First-principles data

HSE06 gives Zr2N2Te [Immm] a calculated least direct gap of 1.27 eV and a calculated band gap with spin-orbit coupling of 1.08 eV.
r2SCAN+rVV10 predicts that the AcI3 (21-30) surface [P63/m] has a surface energy of 0.2 J/m².
r2SCAN gives the Hf3UC4 (201) surface [Cmmm] (remark: on (201), with the saddle 0.09 eV below the gas) a barrier to splitting gaseous NH3 in r2SCAN of 0.00 eV.
r2SCAN+rVV10 gives the ScRbTe2 (10-10) surface [P63/mmc] a surface energy of 0.5 J/m².
r2SCAN gives RhCo2Mn2Sb2 [P-4m2] an energy of formation of -0.3 eV per atom.
r2SCAN+rVV10 gives CdZnBe3S5 [P1] an energy of formation of -1.1 eV per atom.
PBEsol gives OsLaSiH2 [P63/mmc] a shear modulus of 54 GPa and a Young's modulus of 142 GPa.
r2SCAN gives Mo4Hf12N15 [P4/mmm] (remark: the magnetic order is undecided) a net moment of 0.0 μB per atom.
r2SCAN gives Sc2Nb5Ga3Al20 [Cmmm] a volume of 16 Å³ per atom.
r2SCAN+U gives Pt2Ba2O5 [P21/m] a shear modulus of 32 GPa and a Young's modulus of 83 GPa.
r2SCAN predicts that Y2Ca6O9 [P-3m1] has a shear modulus of 70 GPa and a Young's modulus of 177 GPa.
r2SCAN gives Li4Ca3AlPN6 [Cm] an energy of formation of -1.1 eV per atom.
r2SCAN gives rhombohedral NbNaO3 [R3c] a volume of 12 Å³ per atom. In experiments on it, the volume is 11.93 Å³/atom (84 K, diffraction).
r2SCAN gives Ta41Sb8Se8 [C2] an energy of formation of -0.2 eV per atom.
r2SCAN gives TaHf2O2N [Amm2] a bulk modulus of 255 GPa.
DD-r2SCANH with spin-orbit coupling predicts that Ga4BN5 [P-4m2] has an excess of the least direct gap over the band gap by DD-r2SCANH of 0.25 eV.